DFT results

SnGePb4 (space group Cm) was studied in AM05, where its density of states within about 0.2 eV of the Fermi level equals 0.227 states/eV per atom. triclinic AgAlGeS4 (space group P1, #1) was studied in HSE06, where its theoretical band gap equals 1.21 eV. Within r2SCAN+D3(BJ), hexagonal WTiS2Se2 (space group P-6m2, #187) is found to have a density of states within about 0.2 eV of the Fermi level of 0.414 states/eV per atom. orthorhombic ordered Ba0.5Sr0.5NiZnGe2 (space group C222, #21) (under 8 GPa) was studied in r²SCAN, where its theoretical band gap equals 0.00 eV. When unstrained AgIn2 (I4/mcm) is measured, the volume is 22.17 Å³/atom (diffraction). Within MACE-MPA-0 (machine-learned potential), φ-AgIn2 (+1% [110] uniaxial strain) is found to have a volume of 23.3 Å³/atom. CsCl-type TiRu (ε = -1.5% along [111], all other strain components zero) was studied in PBEsol, where its reflectance at 589 nm equals 61.08 %, its refractive index at 589 nm equals 5.691, its extinction coefficient at 589 nm equals 3.704, its refractive index at 193 nm equals 0.877 and its extinction coefficient at 193 nm equals 2.917. monoclinic Y3Cu4Al2 (space group C2/m, #12) was studied in PBEsol, where its formation energy equals -0.36 eV/atom. Within PBEsol, K2NaFeBr6 (space group Fm-3m) (remark: not the ground state) is found to have a lowest optical phonon at the zone centre (negative if imaginary) of -40.74 cm⁻¹. monoclinic CuNCO (space group Cm, #8) (+2.4% [010] uniaxial strain) was studied in HSE06, where its theoretical band gap equals 4.03 eV. Within v2-sregTM, monoclinic AlSbSe4 (space group P2/m, #10) is found to have a density of states within about 0.2 eV of the Fermi level of 0.384 states/eV per atom. tetragonal TiMnCo6 (space group P4/mmm, #123) was studied in LDA+SOC (remark: doubtful), where its magnetic moment equals 0.31 μB/atom. Within LDA, tetragonal ordered CdS0.25Se0.5Te0.25 (space group I-4m2, #119) is found to have a density of states within about 0.2 eV of the Fermi level of 0.354 states/eV per atom.